Computed values

AgIn (space group C2/m) by WC → DOS within ~0.2 eV of E$_F$ 0.316 states/eV per atom, mean magnitude of the group velocity on the Fermi surface 12.12 10⁵ m/s
antimony selenide (space group C2/m) by MACE-MPA-0 (machine-learned potential) (remark: doubtful: it includes the strain energy of another functional's geometry) → E$_f$ -0.20 eV/atom; vs experiment: Sb2Se3 (Pnma): formation enthalpy = -0.2651 eV/atom (powder, 298.15 K, direct-synthesis block calorimetry)